Calculated properties

We ran r2SCAN on La$_{2}$NiCuSi$_{4}$ (space group Amm2) (+1.2% equibiaxial strain in (001)) and found that its mean atomic volume is 18.6 A^3/atom.

When NaGeO (space group I4/mmm) is calculated with MACE-MPA-0 (machine-learned potential), the mean atomic volume is 19.7 A^3/atom.

We ran HSE06+D3 on CH$_{3}$Cl (space group Cmc2$_{1}$) (P = 6 GPa) and found that its mean atomic volume is 9.0 A^3/atom.

We ran HSE06 on MgVF$_{6}$ (space group C2/m) (-1% equibiaxial strain in (100)) and found that its mean atomic volume is 13.8 A^3/atom.

We ran vdW-DF on alpha-TiAu (uniaxially strained by +0.8% along [001]) and found that its mean atomic volume is 17.9 A^3/atom. Experiment gives unstrained TiAu (Pm-3m) a volume of 17.23 Å³/atom (diffraction).

We ran rVV10 on HfVSe$_{3}$Te (space group Pm) and found that its mean atomic volume is 24.7 A^3/atom.

When Ti$_{3}$Co$_{4}$ (space group I4/mmm) is calculated with r2SCAN, the mean atomic volume is 13.2 A^3/atom.

When TiRu$_{4}$Al$_{3}$ (space group P4/mmm) is calculated with PBEsol (remark: doubtful: it relaxed to a cell whose proportions differ from the given one's by over 8%), the mean atomic volume is 13.5 A^3/atom.